Calculated properties

compound; symmetry; case; functional; volume [Å³ per atom]; lab value
AuAgCs₂Cl₅F; Fmm2; -; PBEsol+D3; 27; -
Pt₂TiS₂Se₄; P3m1; -; r²SCAN+D3(BJ); 21; -
Hf₃As₄; C2/m; -; SOGGA11; 23; -
NbTa₃O₁₀; Cm; (001) in-plane biaxial strain of -0.8%; HSE06; 14; -
AlIn₃P₂Sb₂; P3m1; (101̄0) in-plane biaxial strain of +0.5%; r2SCAN; 29; -
Ba3ZnAlSn2; Imm2; -; HISS+SOC; 36; -
Mg₂Sr₃P₄; C2/m; (100) in-plane biaxial strain of +2%; vdW-DF2; 27; -
In₃YGe₄O₁₄; R3̄m; -; MACE-MPA-0 (machine-learned potential); 11; -
Tilden's reagent; Pnma; at 1 gigapascals; MACE-MPA-0+D3(BJ) (machine-learned potential); 19; -
Ag₃C; P6₃22; -; r2SCAN; 16; -
zinc-blende cadmium monosulfide; -; +1% uniaxial deformation along [110]; Stillinger-Weber (force field); 25; unstrained CdS (F-43m): volume 24.81 Å³/atom (diffraction)
rhombohedral SrUO₄; -; -; PBEsol; 13; -
FeScLa₂O₆; P6̄m2; -; SevenNet-0 (machine-learned potential); 18; -
Al₅Pt₂Co₂Rh; P4/mmm; -; MACE-MPA-0 (machine-learned potential); 13; -
ZnHg₃S₂Se₂; P3m1; -; PET-MAD-S 1.6 (machine-learned potential); 26; -
LiLa2NbO6; P21/c; -; HSE06; 13; -
ScRhCoSi2; C2; -0.5% uniaxial strain along [100]; r2SCAN; 14; -
Hf₂WTaC₄; C2/m; -; PET-OMat-S (machine-learned potential); 12; -
SnTe; Pm-3m; at 8 GPa; HSEsol; 25; SnTe (Fm-3m) at ambient pressure: volume 31.55 Å³/atom (diffraction)
Co₃V₂; Cmcm; -; HSE03; 11; -
ScSmSi; I4/mmm; (100) in-plane biaxial strain of +1.2%; PBEsol; 24; unstrained ScSmSi (I4/mmm): volume 23.48 Å³/atom (diffraction)
Hg₄CdSeTe₄; Imm2; -; SOGGA; 33; -
Np₂KTe₆; Immm; -; MACE-MPA-0 (machine-learned potential); 34; -
Mo₂W₄Nb₅Ta; I4mm; -; PET-OMat-S (machine-learned potential); 17; -